Computed values

1. wakefieldite-(Nd) (neodymium orthovanadate): GGA-PBE volume 15 Å3/atom [experimental value: volume = 14.39 Å³/atom (diffraction)]
2. B2 YIr (space group #221): PBE+D3 volume 20 Å3/atom [experimental value: volume = 19.65 Å³/atom (diffraction)]
3. CuCd(SeO₃)₂ (space group #14): HSEsol ΔHf -0.9 eV/atom
4. HgIn₂Te₄ (space group #121): r2SCAN+D3 bulk modulus K 29 GPa [experimental value: bulk modulus = 29.9 GPa (defect stannite, single crystal, ultrasonic pulse superposition)]
5. HgTe (space group F-43m): GGA-PBEsol elastic stiffness coefficient c33 52.6 GPa, elastic stiffness coefficient c44 21.1 GPa, elastic stiffness coefficient c66 21.1 GPa [experimental value: C44 = 21.1 GPa (zinc blende, 300 K)]
6. apatite pentacalcium fluoride triphosphate: HSE06+D3 ΔHf -3.2 eV/atom [experimental value: formation enthalpy = -13744 kJ/mol for Ca10(PO4)6F2, or -3.3916 eV/atom (apatite, 298.15 K)]
7. ferroelectric LN: r2SCAN+D3 elastic stiffness coefficient c33 247 GPa, elastic stiffness coefficient c44 64.2 GPa, elastic stiffness coefficient c66 74.9 GPa [experimental value: C33 = 245 GPa (single crystal, constant field), C44 = 60 GPa (trigonal, 298 K), C66 = 75 GPa (single crystal, from (c11-c12)/2)]
8. SeO2 (space group P42/mbc): RPBE unit-cell edge length a 9.549 Å, c lattice constant 5.336 Å [experimental value: a = 8.35 Å (tetragonal)]
9. L12 YPt₃: r2SCANh volume 17 Å3/atom [experimental value: volume = 16.93 Å³/atom (diffraction)]
10. BaSm₂Ti₄O₁₂ (space group #6): PBE0 (remark: 4f levels left out) calculated Eg 4.6 eV
11. δ-erbium sesquisulfide (space group #11), using the r²SCAN-relaxed structure: HSE06 hybrid DFT (remark: 4f levels left out) calculated Eg 2.3 eV [experimental value: band gap = 2.58 eV (monoclinic, single crystal)]
12. tetraindium tritelluride (space group #58): r2SCAN0 calculated Eg 1.5 eV [experimental value: band gap = 0.48 eV (In4Se3 type, orthorhombic, direct)]
13. tetragonal BaO2 (space group I4/mmm): B3LYP static dielectric constant 16 [experimental value: static permittivity = 10.7 (C11, at 2 MHz)]
14. Ag₂GeS₃ (space group #36): r2SCAN meta-GGA atomisation energy per atom 3.38 eV/atom
15. Sr(NO3)2 (space group Pa-3): PBE0 calculated Eg 6.8 eV
16. Sr₃Cr₂O₈ (space group #166), r2SCAN+U relaxed structure: r2SCAN+U with independent particles and HSE06's gap, where absorption reaches 1 per μm (remark: by direct transitions alone, 0.05 eV above the indirect gap) calculated optical bandgap (Eg^opt) 2.34 eV